CoNbTa [P4/nbm, #125]
functional: MACE-MPA-0 (machine-learned potential)
atomic volume: 15.7 Å³ per atom

Ti4NiRh [P4/mmm], -1% biaxial strain in the (001) plane
functional: r²SCAN
atomic volume: 14.8 Å³ per atom

cyclohexasulfur (S), under biaxial strain of -1.5% in the (11-20) plane
functional: r2SCAN+D3(BJ)
atomic volume: 22.6 Å³ per atom
experimental value: unstrained S (R-3): volume 24.10 Å³/atom (diffraction)

CoGe4PdPt2 [Pm, #6]
functional: PBEsol
atomic volume: 15.2 Å³ per atom

ScHf2Fe9 [R-3m]
functional: PET-OMat-S (machine-learned potential)
atomic volume: 13.5 Å³ per atom

In2N5Sc2Y [R3m, #160], uniaxial [0001] strain of +0.75%
functional: PET-OMAD-S (machine-learned potential)
atomic volume: 12.4 Å³ per atom

C7H5N [Pc, #7]
functional: PET-OMAD-S+D3(BJ) (machine-learned potential)
atomic volume: 9.7 Å³ per atom
experimental value: volume 10.72 Å³/atom (135 K, diffraction)

Fe7Ni [Pmmm, #47], under biaxial strain of -2.25% in the (001) plane
functional: PBEsol
atomic volume: 10.7 Å³ per atom

C18Br6 [Fdd2]
functional: rVV10
atomic volume: 19.1 Å³ per atom
experimental value: volume 19.28 Å³/atom (150 K, diffraction)

AgPd2Sb [P4/mmm, #123]
functional: optPBE-vdW
atomic volume: 18.0 Å³ per atom

Ge5NbSiTi2 [C2, #5], 4 GPa
functional: r2SCAN+rVV10
atomic volume: 15.1 Å³ per atom

CoNiSi2Zr2 [C2/m, #12]
functional: r²SCAN
atomic volume: 14.7 Å³ per atom

LuVPO [Pmma], +1% biaxial strain in the (100) plane
functional: HSE06
atomic volume: 17.4 Å³ per atom

C4Nb4Ti [I4/m, #87]
functional: r²SCAN
atomic volume: 12.3 Å³ per atom

NiAs-type ScTe, uniaxial [11-20] strain of -2.4%
functional: MS1
atomic volume: 25.5 Å³ per atom

Pb2Sn6Se7S [Cm]
functional: HSE06
atomic volume: 27.8 Å³ per atom

Fe2MnNi2Pt [P4mm, #99], under biaxial strain of +2% in the (001) plane
functional: MACE-MPA-0 (machine-learned potential)
atomic volume: 12.9 Å³ per atom

Ba2CdSe2F2 [P-4m2]
functional: PET-MAD-S 1.6 (machine-learned potential)
atomic volume: 25.1 Å³ per atom

Pb5Se7SnZn [R3m, #160]
functional: PET-OMAD-S (machine-learned potential)
atomic volume: 26.5 Å³ per atom

La2FeCoO6 [R-3]
functional: SevenNet-l3i5 (machine-learned potential)
atomic volume: 12.1 Å³ per atom

InLa4SbSe2 [P2/m, #10]
functional: PBEsol
atomic volume: 30.5 Å³ per atom

AgAuF5 [P-1, #2]
functional: PBEsol
atomic volume: 15.5 Å³ per atom

AgFe4Hf [F-43m, #216]
functional: PET-OMat-S (machine-learned potential)
atomic volume: 13.7 Å³ per atom

Co11Ir [P-62m, #189]
functional: PBEsol
atomic volume: 10.7 Å³ per atom

C18H14O2Se2 [P-1, #2], under biaxial strain of +1.5% in the (001) plane
functional: r2SCAN+D4
atomic volume: 10.9 Å³ per atom

V2MoO6 [P-31m]
functional: PBEsol
atomic volume: 10.0 Å³ per atom

Zr6GeSb2 [P-62m], P-62m order with 50% unlike pairs
functional: PET-MAD-S 1.6 (machine-learned potential)
atomic volume: 22.1 Å³ per atom

InMg5 [Amm2, #38]
functional: HSEsol
atomic volume: 22.4 Å³ per atom

scheelite-type LuO4V [I41/a, #88], under biaxial strain of -0.8% in the (001) plane
functional: PBEsol
atomic volume: 11.1 Å³ per atom
experimental value: unstrained LuO4V (I41/amd): volume 12.80 Å³/atom (298 K, diffraction)

Pd3Rh5Ta [Imm2, #44]
functional: SevenNet-l3i5 (machine-learned potential)
atomic volume: 15.1 Å³ per atom

Ag2Ba [P6/mmm, #191]
functional: PET-OMat-S (machine-learned potential)
atomic volume: 30.7 Å³ per atom
experimental value: Ag2Ba (Imma): volume 28.16 Å³/atom (diffraction)

CuF2LiPb2S2 [P-4m2, #115]
functional: HSE06
atomic volume: 17.4 Å³ per atom